1. tetragonal CsAuI3 perovskite: PBE volume 44.8 Å³ per atom [experiment: volume = 41.49 Å³/atom (297 K, diffraction)]
2. LiNO3 (space group R-3c): PBE+D3 volume 9.7 Å³ per atom
3. δ-CsPbI3: vdW-DF2 volume 49.6 Å³ per atom [experiment: volume = 44.51 Å³/atom (295 K, diffraction)]
4. ThCr2Si2-type BaPd2As2 (space group I4/mmm): LAK volume 22.4 Å³ per atom
5. Heusler Ru2MnGa (space group Fm-3m): r2SCAN0 volume 13.3 Å³ per atom
6. A15 Nb3Ge: vdW-DF3-opt2 volume 16.9 Å³ per atom [experiment: volume = 17.25 Å³/atom (diffraction)]
7. β-PdH: rVV10 volume 9.1 Å³ per atom [experiment: volume = 8.12 Å³/atom (diffraction)]
8. YAuGe (space group P63mc): r2SCAN volume 20.9 Å³ per atom [experiment: volume = 20.52 Å³/atom (diffraction)]
9. Ag7AsS6 (space group P213): optB88-vdW volume 21.0 Å³ per atom [experiment: volume = 20.52 Å³/atom (diffraction)]
10. W18O49 (space group P2/m): r2SCAN+U volume 13.3 Å³ per atom [experiment: volume = 13.13 Å³/atom (diffraction)]
11. α-V2O5 (space group Pmmn): revTPSS volume 13.0 Å³ per atom [experiment: volume = 12.65 Å³/atom (diffraction)]
12. Sc5Si3 (space group P63/mcm): RPBE volume 20.2 Å³ per atom
13. EuBiW2O9 (space group Pnma): revPBE volume 15.1 Å³ per atom [experiment: volume = 13.99 Å³/atom (293 K, diffraction)]
14. CeNi2Al3 (space group P6/mmm): PBEsol volume 15.8 Å³ per atom
15. Cd3As2 (space group I41/acd): MACE-MPA-0 (a learned potential that was trained on PBE), at its own relaxed structure and not DFT's volume 27.1 Å³ per atom [experiment: volume = 25.36 Å³/atom (100 K, diffraction)]
16. KBaB5O9 (space group P21/c): PBE0 volume 12.7 Å³ per atom [experiment: volume = 12.29 Å³/atom (296 K, diffraction)]
17. hexagonal VB2: PBE0 volume 7.6 Å³ per atom [experiment: volume = 7.82 Å³/atom (diffraction)]
18. ferberite (FeWO4) (space group P2/c): PET-OMATPES (a learned potential that was trained on r2SCAN), at its own relaxed structure and not DFT's volume 10.8 Å³ per atom [experiment: volume = 11.31 Å³/atom (diffraction)]
19. B2 LaAg: HSE06+D3 volume 26.3 Å³ per atom [experiment: volume = 26.58 Å³/atom (diffraction)]
20. orthorhombic BaI2 (space group Pnma): PET-OMat (a learned potential that was trained on PBE), at its own relaxed structure and not DFT's volume 44.4 Å³ per atom [experiment: volume = 42.18 Å³/atom (diffraction)]
21. Be3Al2Si6O18 (space group P6/mcc): PBE+D3 volume 11.8 Å³ per atom [experiment: volume = 11.64 Å³/atom (diffraction)]
22. Cu3N (space group Pm-3m): B3LYP volume 14.5 Å³ per atom [experiment: volume = 13.87 Å³/atom (diffraction)]
23. Tl6SeI4 (space group P4/mnc): vdW-DF2 volume 43.9 Å³ per atom [experiment: volume = 37.04 Å³/atom (diffraction)]
24. CsCdAuS2 (space group Cmme): rVV10 volume 28.7 Å³ per atom [experiment: volume = 27.93 Å³/atom (diffraction)]